Computed values

crystal; space group; case; method; remark; result; measured
monoclinic Se3 Sn1 Te2 Zn4; Cm; -; GGA-PBEsol; without LO-TO splitting; highest zone-center phonon frequency 226 cm⁻¹; -
HfSn2; Cmcm; -1.5% biaxial strain in the (001) plane; r²SCAN; without LO-TO splitting; highest zone-center phonon frequency 180 cm⁻¹; -
trigonal Cr2 Ni9 W1; P-3m1; -; r²SCAN; -; "density 10.02 g/cm³; mean distance to the nearest neighbour 2.505 Å; lattice constant a 5.035 Å; lattice constant c 6.163 Å; mean distance from Cr to its 12 nearest neighbours 2.519 Å; mean distance from W to its 12 nearest neighbours 2.512 Å"; -
HfGe2; Cmcm; -; HSEsol+SOC; -; volume 17.3 Å³ per atom; volume 18.03 Å³/atom (diffraction)
CrB-type NbB; Cmcm; +1.6% biaxial strain in the (001) plane; r2SCAN+D3(BJ); -; "density of states within about 0.2 eV of the Fermi level 0.235 states/eV per atom; mean Fermi velocity 6.114 10⁵ m/s; energy relative to the unstrained cell 10.44 meV/atom; mean in-plane stress, positive in tension 8.988 GPa"; -
monoclinic Bi1 Na2 Te4 Y1; P2/m; -; PET-OMAD-S+D3(BJ) (machine-learned potential); -; "shear modulus (Hill average) 20.45 GPa; Young's modulus (Hill average) 51.41 GPa; Poisson's ratio (Hill average) 0.257; longitudinal speed of sound in a polycrystal 3.222 km/s; transverse speed of sound in a polycrystal 1.842 km/s; elastic Debye temperature 197.4 K"; -
trigonal Cd1 K1 Li1 Se2; P3m1; -; GGA-PBEsol; doubtful; "mean electronic relative permittivity 5.390; mean lattice thermal conductivity at 300 K 1.911 W/(m K); lattice thermal conductivity across the c axis at 300 K 2.301 W/(m K); lattice thermal conductivity along the c axis at 300 K 1.131 W/(m K); mean lattice thermal conductivity at 300 K with a single isotope of each element 1.935 W/(m K); long-wavelength refractive index (mean over directions) 2.322"; -
tetragonal Ge2 La1 Mn1 Pd1; I-4m2; +1% biaxial strain in the (110) plane; r²SCAN; -; calculated band gap 0.00 eV; -
GaAl2N3; I4/mmm; +1.6% biaxial strain in the (001) plane; GGA-PBEsol; -; "energy relative to the unstrained cell 5.786 meV/atom; mean in-plane stress, positive in tension 6.540 GPa"; -
TiPdAl; P63/mmc; -; LAK; -; volume 15.8 Å³ per atom; -
tetragonal Ba1 Mg1 O2; P4/mmm; -; r2SCANh; -; calculated band gap 1.45 eV; -
tetragonal C4 Hf3 Zr1; I4/mmm; -; r²SCAN; -; volume 12.6 Å³ per atom; -
trigonal Ca3 Cd2; P-3m1; on the lattice of Ca3Ag2; optPBE-vdW; -; density of states within about 0.2 eV of the Fermi level 0.784 states/eV per atom; -
monoclinic As1 Mg4 N6 P1; Cm; -; rMGGAC; -; mean electron effective mass 0.34 electron masses; -
orthorhombic Al6 P1 Sb5; Pmm2; -; HSE06; doubtful: it includes the strain energy of another functional's geometry; formation energy -0.33 eV per atom; -
CdAl2SeTe3; P1; +3% uniaxial strain along [010], other dimensions held; r²SCAN; -; "energy relative to the unstrained cell 3.959 meV/atom; uniaxial stress, positive in tension 1.327 GPa"; -
tetragonal Al2 Fe1 Rh1; P4/mmm; -; GGA-PBEsol; -; "longitudinal speed of sound in a polycrystal 7.080 km/s; transverse speed of sound in a polycrystal 4.059 km/s; elastic Debye temperature 582.1 K"; -
rhombohedral Pb3 Sn1 Te4; R-3m; -; GFN1-xTB (tight binding); -; bulk modulus 100 GPa; -
orthorhombic Cu2 Sn1 Te3; Imm2; at 4.5 GPa; r²SCAN; -; calculated band gap 0.00 eV; -
cubic Ag7 Ni1; Fm-3m; -; EAM (force field); -; "longitudinal speed of sound in a polycrystal 3.977 km/s; transverse speed of sound in a polycrystal 1.890 km/s; elastic Debye temperature 248.8 K"; -
CaLa2Ru; R-3m; -; BLYP; -; "density of states within about 0.2 eV of the Fermi level 0.739 states/eV per atom; mean Fermi velocity 2.711 10⁵ m/s"; -
CaZnGa2Si; Imm2; -; mBEEF; doubtful: it includes the strain energy of another functional's geometry; formation energy -0.30 eV per atom; -
RhCuAl4; R-3m; -; GGA-PBEsol; -; "density of states within about 0.2 eV of the Fermi level 0.360 states/eV per atom; shear modulus (Hill average) 45.92 GPa; Young's modulus (Hill average) 121.5 GPa; elastic constant C11 169.3 GPa; elastic constant C12 83.89 GPa; elastic constant C13 84.82 GPa"; -
monoclinic Ca5 O6 Sr1; C2/m; -; PET-OMat-S (machine-learned potential); -; "lowest optical phonon at the zone centre (negative if imaginary) 143.4 cm⁻¹; mean lattice thermal conductivity at 300 K 6.407 W/(m K); mean lattice thermal conductivity at 300 K with a single isotope of each element 6.453 W/(m K)"; -
tetragonal K1 Sb1 Sr1; P4/nmm; -; rVV10; -; "shear modulus (Hill average) 6.95 GPa; Young's modulus (Hill average) 18.27 GPa; elastic constant C11 29.86 GPa; elastic constant C12 3.39 GPa; elastic constant C13 13.42 GPa"; -
LiYOSe; R3m; -; GGA-PBEsol; -; static dielectric constant 14.6; -
Zn8S7Se; P3m1; -; r2SCAN+rVV10; -; volume 19.7 Å³ per atom; -
trigonal Mg4 O8 Si1 Sn1; P3m1; -; r²SCAN; -; "lattice constant a 6.024 Å; lattice constant c 5.016 Å; density 3.918 g/cm³; mean distance to the nearest neighbour 1.856 Å"; -
cubic In1 Ru2 Ti1; Fm-3m; -; GGA-PBEsol; -; "density of states within about 0.2 eV of the Fermi level 1.035 states/eV per atom; mean Fermi velocity 2.715 10⁵ m/s; shear modulus (Hill average) 77.62 GPa; Young's modulus (Hill average) 207.7 GPa; elastic constant C11 292.1 GPa; elastic constant C12 174.0 GPa"; -
rhombohedral Ba1 In1 Rh2; R-3m; -; PET-OMAD-S (machine-learned potential); without LO-TO splitting; highest zone-center phonon frequency 217 cm⁻¹; -
tetragonal Al1 As1 B2 P2; I-4m2; +1% biaxial strain in the (001) plane; HSE06; -; calculated band gap 1.40 eV; -
rhombohedral Al1 As1 B3 N3; R3m; -; PET-OMAD-S (machine-learned potential); -; lowest optical phonon at the zone centre (negative if imaginary) 115.6 cm⁻¹; -